{"formula": "Li2CoInO4", "sg": "P4122", "xc": "r2SCAN+U", "volume per atom [Å³ per atom]": 9}
{"formula": "LiBaBi", "sg": "P63/mmc", "xc": "HSE", "calculated minimum direct band gap [eV]": 1.13}
{"formula": "O'3-NaNiO2", "sg": "C2/m", "xc": "r2SCAN+U", "D_calc [g/cm³]": 4.80, "energy relative to competing phases [meV per atom]": -28, "experiment": "density = 4.72 g/cm³ (monoclinic low-temperature form)"}
{"formula": "Cs3TlV2O6F2", "sg": "Cm", "case": "no spin", "xc": "r2SCAN+rVV10", "calculated minimum direct band gap [eV]": 3.73}
{"formula": "Ca2CdPb", "sg": "Fm-3m", "xc": "r²SCAN", "D_calc [g/cm³]": 5.79, "energy relative to competing phases [meV per atom]": -8, "E_coh per atom [eV atom⁻¹]": 2.60, "D(EF) [per eV per atom]": 0.21}
{"formula": "MgGa2Te4", "sg": "Pc", "xc": "r2SCAN+rVV10", "formation enthalpy [eV atom⁻¹]": -0.6}
{"formula": "Na2ScTl", "sg": "Fm-3m", "xc": "r²SCAN", "D_calc [g/cm³]": 5.02, "energy relative to competing phases [meV per atom]": 391, "E_coh per atom [eV atom⁻¹]": 1.87, "D(EF) [per eV per atom]": 0.26}
{"formula": "Ba5Ni2Pb", "sg": "I4/mcm", "xc": "r²SCAN", "formation enthalpy [eV atom⁻¹]": -0.2}
{"formula": "Zn4TeS3", "sg": "P-43m", "xc": "HSE", "calculated E_gap [eV]": 2.3}
{"formula": "brannerite UTi2O6", "xc": "r2SCAN+rVV10", "formation enthalpy [eV atom⁻¹]": -3.5, "experiment": "formation enthalpy = -2978 kJ/mol (for the composition U₀.₉₇Ti₂.₀₃O₆, at 298 K, by oxide melt solution calorimetry)"}
{"formula": "MoO3", "sg": "Ama2", "xc": "r2SCAN+rVV10", "wavenumber of the most intense Raman band in the region above 50 cm⁻¹ [cm-1]": 758, "Raman scattering efficiency of the strongest peak above 50 cm⁻¹ [10⁻⁹ per cm and steradian]": 1031.3, "combined scattering efficiency of all Raman peaks above 50 cm⁻¹ (longitudinal optical phonons omitted) [10⁻⁹ per cm and steradian]": 6248.8, "area of the dominant Raman line normalised to that of the whole spectrum [%]": 17, "maximum phonon frequency ω_max at the Gamma point (no NAC) [cm-1]": 1049, "experiment": "MoO3 (orthorhombic alpha, Pnma): highest zone-centre phonon = 996 cm⁻¹ (300 K, micro-Raman)"}
{"formula": "SrPbMnO4", "sg": "C2/m", "xc": "r2SCAN+rVV10", "volume per atom [Å³ per atom]": 13}
{"formula": "LiHCl2", "sg": "Pnnm", "xc": "optB86b-vdW", "formation enthalpy [eV atom⁻¹]": -1.3}
{"formula": "CaIr3B2", "sg": "P6/mmm", "xc": "GGA-PBE", "formation enthalpy [eV atom⁻¹]": -0.6}
{"formula": "CuNi2TeO6", "sg": "C2/m", "xc": "r²SCAN", "volume per atom [Å³ per atom]": 11}
{"formula": "LiFeCl4", "sg": "Fdd2", "xc": "r2SCAN+U", "formation enthalpy [eV atom⁻¹]": -1.3}